Q: What does PBEsol give for monoclinic Cd1 Pb3 S6 Sn2 [Pm]?
A: The G_VRH is 24.71 GPa, the VRH Young's modulus is 64.17 GPa, the largest normal-mode wavenumber at the simulation cell's Brillouin-zone center is 243.1 cm^-1, the formation energy referenced to the Pmmn phases of Pb₂SnS₃ and Cd₂SnS₃ is 12.20 meV per atom, the polycrystalline Poisson's ratio ν (Hill average) is 0.298 and the polycrystalline P-wave velocity is 3.592 km s⁻¹.

Q: What does SevenNet-l3i5 (machine-learned potential) give for tetragonal Ag1 Cu1 Hf1 [I4mm]?
A: The ΔE_f is -0.06 eV atom⁻¹.

Q: What does r²SCAN give for tetragonal Al5 As3 P2 [I4̄m2]?
A: The lowest optical phonon frequency at Γ (imaginary shown as negative) is 82.01 cm^-1, the mean clamped-ion dielectric constant is 7.845 and the orientationally averaged refractive index in the long-wavelength limit is 2.801.

Task: estimate the PET-OMAD-S (machine-learned potential) result for monoclinic Mg2 S3 Se1 Zn2 [C2].
Answer: ΔE_f -1.07 eV atom⁻¹

Q: What does MVS give for tetragonal Al3 In1 Sb4 [I4̄2m] ((100) plane strained biaxially by -2%)?
A: The theoretical VBM–CBM gap is 1.63 eV.

Task: estimate the HISS result for rhombohedral Al3 Ga2 P1 Sb4 [R3m].
Answer: V/N 26.9 Å^3/atom

Q: What does PBEsol give for CaScS2 [P63/mmc]?
A: The V/N is 19.4 Å^3/atom.

Q: What does PBEsol give for monoclinic Cr1 Cu1 Se4 [P2/m]?
A: The V/N is 19.6 Å^3/atom.

When As2O3 (claudetite, P21/c) at ambient pressure is measured, the size of the birefringence is 0.14 (greatest minus least index). When As2O3 (phase not stated) at ambient pressure is measured, the refractive index is 1.755 (single crystal, at 589 nm).
Task: estimate the PBEsol result for trigonal diarsenic trioxide (As₂O₃) [P31c] (pressure: 7.5 GPa).
Answer: lowest optical phonon frequency at Γ (imaginary shown as negative) 86.71 cm^-1, mean clamped-ion dielectric constant 6.172, orientationally averaged refractive index in the long-wavelength limit 2.484 and birefringence (n_e − n_o) 0.187

Task: estimate the HSE06+D3 result for orthorhombic B1 Cl2 F1 [Cmcm] (pressure: 1.5 GPa).
Answer: V/N 20.3 Å^3/atom

Task: estimate the HSE06 result for Ba4Bi3SbO10 [P1].
Answer: V/N 18.9 Å^3/atom

Measurements on FePt (P4/mmm) find a volume of 13.70 Å³/atom (diffraction).
Q: What does PBEsol give for fct iron platinum?
A: The V/N is 13.4 Å^3/atom.